Simulation summary

ordered In₀.₅Al₀.₅P₀.₅As₀.₅ in R3m, (112̄0) slab, 4.0 Å film by GGA-PBE (remark: doubtful: it includes the strain energy of another functional's geometry) → surface formation energy 0.48 J/m2
TiBi₂AlO₆ in R3̄, (112̄0) slab, 5.5 Å film by GGA-PBEsol → average nearest-neighbor distance 1.888 angstrom, distance between the top and bottom atomic planes of the slab 4.813 angstrom, min. internuclear distance 1.715 angstrom
HfPtSe3Te in Pm, sheet, 2 layers by r2SCAN+D3(BJ) → cleaving energy 0.43 J/m2
Mo3VS6Te2 in P3m1, Br substituting for S (site 6 of 6), 1 in 18 by PBE+D3(BJ) → N(E) within ~0.4 eV of EF 0.377 states/eV per atom, spin polarization near EF -9.01 %, net magnetic moment of the simulation cell (spin only) 2.283 μ_B, largest local magnetic moment (spin contribution) 0.640 μ_B
HfZrGa in Ima2 by GGA-PBE → N(E) within ~0.4 eV of EF 0.984 states/eV per atom
Ga₂InP₂As in Cm, Ga_In⁰ center, 30-atom cell by GGA-PBEsol → average outward displacement of the defect's nearest neighbors -0.135 angstrom, maximum displacement of a host atom from its unrelaxed position 0.139 angstrom
ferroelectric lithium niobate in R3c by SevenNet-l3i5 (machine-learned potential) → ΔHf -2.48 eV/atom; vs experiment: formation enthalpy = -1365.2 kJ/mol (hexagonal, 298 K)
NiCuAl₂ in Cm, Fe_Cu center, 11.1% Fe by GGA-PBE → N(E) within ~0.4 eV of EF 0.309 states/eV per atom, spin polarization near EF -6.50 %, net magnetic moment of the simulation cell (spin only) 0.827 μ_B, largest local magnetic moment (spin contribution) 0.891 μ_B
W₂MoSi₆ in C222 by GGA-PBEsol → frequency of the lowest Γ-point optical mode (negative values denote imaginary frequencies) 155.6 1/cm
HfSiC2 in R3m by GGA-PBE → computed smallest valence-to-conduction band gap at the same k-point 1.259 eV
Ag₂CuSn in P2₁/m by PET-OMAD-S (machine-learned potential) → cell volume per atom 16.7 A^3/atom
SnGeSiN₄ in P2₁/m, Va_Ge⁰ center, 28-atom cell, from the pure elements by GGA-PBEsol (remark: doubtful: it includes the strain energy of another functional's geometry) → formation energy 9.32 eV
IrCoAl₂ in Fm3̄m, (1 1 0) slab, 16.5 Å film by r2SCAN meta-GGA → surface formation energy 2.14 J/m2
TaNbCN in R3m by GGA-PBE → unit cell dimension a 3.153 angstrom, cell length c 15.52 angstrom
TiPtSe3Te in Pm, sheet, 1 layer by optB88-vdW (remark: doubtful) → IP 4.98 eV
ScBiSb₂Se₂Te₄, freestanding sheet by SCAN (remark: doubtful) → electron affinity (EA) 4.63 eV
Ga₂AlP₃ in P3m1, (112̄0) slab, 3.9 Å film by HSE06@PBE → electron affinity (EA) 3.44 eV
MgCd₂Zn₃O₆ in P3m1, Va_Cd⁰ center (site 2 of 2), 36-atom cell by PBE+D3(BJ) (remark: doubtful: the moment doesn't fit the electron count, so bands are partly filled on this k-mesh) → net magnetic moment of the simulation cell (spin only) 0.788 μ_B, largest local magnetic moment (spin contribution) 0.115 μ_B
Y₂AlPbSi₂ in P1̄ by AM05 → cell volume per atom 21.3 A^3/atom
Pt9Ga2Sn in P-3m1 by PET-OMat-S (machine-learned potential) → ΔHf -0.42 eV/atom
InGaNAs in P3m1, Gaᵢ⁰ center, 36-atom cell, from the pure elements by PET-OMat-S (machine-learned potential) → formation energy 2.04 eV
MnZn₄Se₅ in R3m, Br_Se center (site 1 of 5), 6.67% Br by GGA-PBE → net magnetic moment of the simulation cell (spin only) 14 μ_B, largest local magnetic moment (spin contribution) 4.052 μ_B
YScN₂ in C2/m, (0 1 0) slab, 8.3 Å film by GGA-PBEsol → electron affinity (EA) 2.68 eV
ordered CdZnSn₀.₅Ge₀.₅O₄ in Pmm2 by GGA-PBEsol → electron effective mass 0.15 mₑ
TiO2-II in Pbcn by SevenNet-0 (machine-learned potential) → cell volume per atom 10.5 A^3/atom; vs experiment: TiO2 (P42/mnm): volume = 10.41 Å³/atom (diffraction)
LaSi2NbO8 in I-4m2 by GGA-PBEsol → ΔHf -2.90 eV/atom
WTiRu₂O₈ in Cmm2 by DFT-LDA → N(E) within ~0.4 eV of EF 0.376 states/eV per atom
Ba₂ScTaO₆ in Amm2 by GGA-PBE → static dielectric constant κ 36.8
GeSb2Se2Te2 in R3m, sheet, 1 layer by r2SCAN+rVV10 (remark: doubtful) → workfunction 4.94 eV
indium bismuthide (InBi) in P4/nmm, (1 0 0) slab, 14.9 Å film by WC → N(E) within ~0.2 eV of EF 0.442 states/eV per atom
ScGe₂SbSe₅ in P3m1 by PET-MAD-S 1.6 (machine-learned potential) (remark: doubtful: it includes the strain energy of another functional's geometry) → ΔHf -0.66 eV/atom
Ti₄PdPt₃Si₄ in P4̄3m by AM05 → electron effective mass 0.52 mₑ